Calculated properties

QSGW predicts that NaTlS (space group P3m1) has a computed direct gap E<sub>g</sub>,dir of 2.982 eV. WC gives Ba<sub>2</sub>GaNbO<sub>6</sub> (space group Fm-3m) a computed direct gap E<sub>g</sub>,dir of 3.350 eV. HSE06 gives Ca2BN2Cl (space group R-3m) a computed direct gap E<sub>g</sub>,dir of 4.441 eV. Measurements on Ca2BN2Cl (Pnma) find a band gap of 3.99 eV (powder, diffuse reflectance). HSE06 predicts that Zn<sub>2</sub>SnPbSb<sub>4</sub> (space group I-4) (at 3 GPa) (remark: doubtful) has a computed direct gap E<sub>g</sub>,dir of 0.225 eV. rev-vdW-DF2 predicts that tetragonal SiS<sub>2</sub> has a computed direct gap E<sub>g</sub>,dir of 2.989 eV. M06-SX gives Pb2Zn2Se3Te (space group R3m) a computed direct gap E<sub>g</sub>,dir of 1.744 eV. HISS predicts that MgPbHg<sub>2</sub>S<sub>4</sub> (space group Cm) (on the lattice of MgCdHg2S4) has a computed direct gap E<sub>g</sub>,dir of 2.323 eV. r2SCAN predicts that Na<sub>2</sub>SrPbBr<sub>6</sub> (space group R3) has a computed direct gap E<sub>g</sub>,dir of 4.394 eV. DD-r2SCANH gives open-framework Si (Si24) (space group Cmcm) (+0.8% uniaxial strain along [010]) a computed direct gap E<sub>g</sub>,dir of 1.203 eV. In experiments on unstrained Si (Cmcm), the smallest direct gap is 1.39 eV (powder, optical absorption edge). evGW0@r2SCAN gives AuBO2 (space group Cc) a computed direct gap E<sub>g</sub>,dir of 3.037 eV. HSE06 predicts that GaIn<sub>2</sub>BP<sub>4</sub> (space group Pm) has a computed direct gap E<sub>g</sub>,dir of 1.131 eV. HISS+SOC predicts that Ba<sub>4</sub>BiAsO<sub>8</sub> (space group Cmmm) (-1.5% uniaxial strain along [100]) has a computed direct gap E<sub>g</sub>,dir of 3.695 eV, an elastic strain energy of 1.647 meV atom⁻¹ and an applied uniaxial stress (σ > 0 for tension) of -2.164 GPa.